Calculated properties

## In<sub>2</sub>CrO<sub>6</sub> (space group #121)
mTASK results
theoretical bandgap: 2.42 eV

## Co<sub>2</sub>Al<sub>3</sub> (space group #139), external pressure of 4.5 GPa
DFT (r2SCAN) results
density of electronic states g(E) within roughly 0.2 eV on either side of the Fermi level: 0.263 states/eV per atom
spin polarisation near the Fermi level: 58.42 %
largest atomic spin magnetic moment: 0.718 Bohr magnetons

## Pb3Cl4Br2 (space group P-3m1)
DFT (LDA) results
atomic volume: 27.8 Å^3/atom

## GeTe3 (space group P4/mmm)
revTPSS results
atomic volume: 29.5 Å^3/atom

## TaMo<sub>7</sub> (space group #123), uniaxial strain ε = -2.4% along [110]
TPSS results
remark: doubtful
density of electronic states g(E) within roughly 0.2 eV on either side of the Fermi level: 0.501 states/eV per atom

## indium selenide chloride (space group #59)
rev-vdW-DF2 results
atomic volume: 26.3 Å^3/atom

## GaSF (space group #156)
vdW-DF2 results
atomic volume: 21.0 Å^3/atom

## Pb<sub>5</sub>SnS<sub>5</sub>Se (space group #156)
MACE-MPA-0 (machine-learned potential) results
remark: without LO-TO splitting
top zone-centre optical mode: 253 cm^-1

## LuNiIn<sub>2</sub> (space group #63)
PET-MAD-S 1.6 (machine-learned potential) results
atomic volume: 19.6 Å^3/atom

## PtLi<sub>8</sub> (space group #139)
DFT (r2SCAN) results
remark: doubtful
mean nearest-neighbour (NN) spacing: 2.642 angstrom
lattice constant a: 8.661 angstrom
unit-cell edge length c: 4.064 angstrom
⟨d<sub>NN</sub>⟩ (Pt site, 12-fold coordination): 2.718 angstrom

## Y<sub>4</sub>SeS<sub>4</sub> (space group #12)
PET-MAD-S 1.6 (machine-learned potential) results
remark: without LO-TO splitting
top zone-centre optical mode: 302 cm^-1

## Pb<sub>2</sub>SnMg<sub>2</sub>Se<sub>5</sub> (space group #107)
hybrid DFT (HSE06) results
theoretical bandgap: 1.00 eV

## silicon monotelluride (space group #186)
DFT (r2SCAN) results
density of electronic states g(E) within roughly 0.2 eV on either side of the Fermi level: 0.381 states/eV per atom
avg. Fermi velocity v<sub>F</sub>: 3.196 10⁵ m/s

## Hf<sub>4</sub>CrC<sub>2</sub>Te (space group #187), keeping the Hf<sub>4</sub>AlC<sub>2</sub>Te lattice
DFT (r2SCAN) results
theoretical bandgap: 0.00 eV

## IrGa (space group #62)
PET-OMAD-S (machine-learned potential) results
atomic volume: 14.8 Å^3/atom
experiment: IrGa (Pm-3m): volume = 13.55 Å³/atom (diffraction)

## Hf<sub>2</sub>Co<sub>7</sub> (space group #12)
MACE-MPA-0 (machine-learned potential) results
formation energy from the elements: -0.26 eV per atom